Calculated properties

## Hf3ZrNb2N6 (P3m1), +2.4% biaxial strain in the (0001) plane, other dimensions held
LAK results
computed bandgap: 0.00 eV

## ScAl2 (Fd-3m), on the lattice of YAl2
PET-OMat-S (machine-learned potential) results
wavenumber of the lowest-lying optical phonon at the Brillouin zone centre (negative if imaginary): 137.5 cm⁻¹

## Ge3Si5 (Pm, monoclinic)
PBE results
remark: doubtful: the gap is so narrow that the bands may be inverted
direction-averaged hole mass mh (harmonic mean): 0.157 m₀

## LiBeAs (P4/nmm, tetragonal)
PBE results
V/N: 14.5 Å³ per atom
lab value: volume 14.57 Å³/atom (diffraction)

## RuAl2 (I4/mmm, tetragonal), +0.5% biaxial strain in the (001) plane
PBE results
remark: without LO-TO splitting
top zone-centre optical mode: 439 cm⁻¹

## SiC (Amm2, orthorhombic), +3% biaxial strain in the (001) plane, other dimensions held
PBEsol results
computed bandgap: 0.28 eV
lab value: unstrained SiC (4H, P63mc): band gap 3.26 eV (below 5 K)

## La2FeAlO6 (P4/mmm, tetragonal)
CHGNet 0.3.0 (machine-learned potential) results
V/N: 11.7 Å³ per atom

## Ag2CuSn (Pmm2, orthorhombic), -1.6% biaxial strain in the (001) plane
PBEsol results
longest Sn bond length in the first coordination shell: 3.025 Å
strain along the (001) plane normal: 2.361 %

## β-cristobalite SiO2 (I-42d, tetragonal)
r2SCAN results
computed lowest direct band-gap energy E_dir: 6.556 eV
lab value: SiO2 (P42/mnm): optical gap 8.75 eV (single crystal, 290 K, optical absorption threshold)

## CdHgSTe (P4/mmm, tetragonal)
RPBE results
V/N: 25.5 Å³ per atom

## MoSSe (P-6m2, hexagonal)
PBE+D3(BJ) results
computed bandgap: 0.65 eV
lab value: MoSSe (P3m1): optical gap 1.78 eV (film, 1 layer, 0 K, photoluminescence of the neutral exciton)

## La2Sc2GeSi (I4mm, tetragonal)
PBE results
remark: doubtful: it includes the strain energy of another functional's geometry
formation energy per atom: -0.65 eV atom⁻¹

## ScBN2 (P-6m2, hexagonal), on the lattice of AlBN2
rev-vdW-DF2 results
density of electronic states g(E) within roughly 0.2 eV on either side of the Fermi level: 0.444 states/eV per atom
Fermi velocity averaged over the Fermi surface: 2.574 10⁵ m/s

## Li2BiNbO6 (R3, rhombohedral)
HSEsol results
computed lowest direct band-gap energy E_dir: 3.044 eV

## GeReSe4 (P3m1, trigonal), at 0.5 GPa
rev-vdW-DF2 results
V/N: 21.4 Å³ per atom

## GaAlN2 (P3m1, trigonal), +2% biaxial strain in the (0001) plane, other dimensions held
HSE06@PBE results
computed bandgap: 3.59 eV